Q: What does DFT-PBEsol give for SrAuSi (I-4m2)?
A: The density of states N(E) averaged over approximately EF ± 0.2 eV is 0.537 states/eV per atom, the polycrystalline shear modulus in the Voigt-Reuss-Hill approximation is 29.11 GPa, the Young's modulus (Voigt–Reuss–Hill average) is 76.46 GPa, the c11 is 99.39 GPa, the c12 is 36.80 GPa and the c13 is 56.27 GPa.

Q: What does rVV10 give for InSb2S (P-1) (remark: doubtful: it includes the strain energy of another functional's geometry)?
A: The heat of formation is -0.20 eV per atom.

Task: estimate the DFT (LDA) result for BiSc3Te6 (R3m).
Answer: hole eff. mass (directional harmonic avg.) 0.586 m_e

Q: What does PET-MAD-S 1.6 (machine-learned potential) give for tantalum phosphide (I41md) (uniaxial strain ∥ [001]: -3.6%) (remark: without LO-TO splitting)?
A: The highest Γ-point phonon frequency is 404 cm-1.
As measured, unstrained TaP (non-centrosymmetric body-centred tetragonal (NbAs type), I41md) has a highest zone-centre phonon of 410.9 cm⁻¹ (single crystal, 300 K, polarized micro-Raman).

Task: estimate the DFT-r2SCAN result for InSeS (P21/c).
Answer: minimum optical phonon frequency ω_min at the Γ point (imaginary modes negative) 44.64 cm-1, average lattice thermal conductivity at 300 K 2.239 W/(m K) and average lattice thermal conductivity of the isotopically pure crystal at 300 K 2.249 W/(m K)

Q: What does AM05 give for dihafnium silicide (I4/mcm) (uniaxial strain ∥ [110]: -2%)?
A: The mean atomic volume is 17.9 Å³ per atom.

Task: estimate the GW (G0W0 from r2SCAN) result for HgInPS (R3m).
Answer: calculated Eg^dir 0.827 eV

Task: estimate the MACE-MPA-0 (machine-learned potential) result for Co5Al4Si (P4/mmm) (remark: without LO-TO splitting).
Answer: highest Γ-point phonon frequency 385 cm-1

Task: estimate the SevenNet-0 (machine-learned potential) result for monocalcium aluminate (P21/m) (biaxially strained by -1.6% in the (001) plane) (remark: without LO-TO splitting).
Answer: highest Γ-point phonon frequency 739 cm-1

Q: What does DFT-PBEsol give for MgIr2In (P4/mmm)?
A: The heat of formation is -0.20 eV per atom.

Task: estimate the r2SCAN+D4 result for NaAuS (Cmcm).
Answer: electron band mass 0.46 m_e

Q: What does DFT (LDA) give for BeAg2SnTe4 (I-42m) (remark: doubtful: it includes the strain energy of another functional's geometry)?
A: The heat of formation is -0.08 eV per atom.

Q: What does DFT-r2SCAN give for YOs (P63/mmc)?
A: The in-plane ρ0 × λ (⊥ c) is 45.90 10⁻¹⁶ Ω m² and the ρλ along the c-axis is 6.604 10⁻¹⁶ Ω m².

Task: estimate the PET-OMat-S (machine-learned potential) result for In4GaAs5 (Imm2).
Answer: minimum optical phonon frequency ω_min at the Γ point (imaginary modes negative) 45.41 cm-1

Q: What does DFT-PBEsol give for In2B2AsBi3 (C2) (remark: without LO-TO splitting)?
A: The highest Γ-point phonon frequency is 545 cm-1.

Task: estimate the mBEEF result for h-TiAl2 (under +2.25% shear between [100] and [001]).
Answer: density of states N(E) averaged over approximately EF ± 0.2 eV 0.400 states/eV per atom, elastic strain energy 2.241 meV per atom and shear stress 2.071 GPa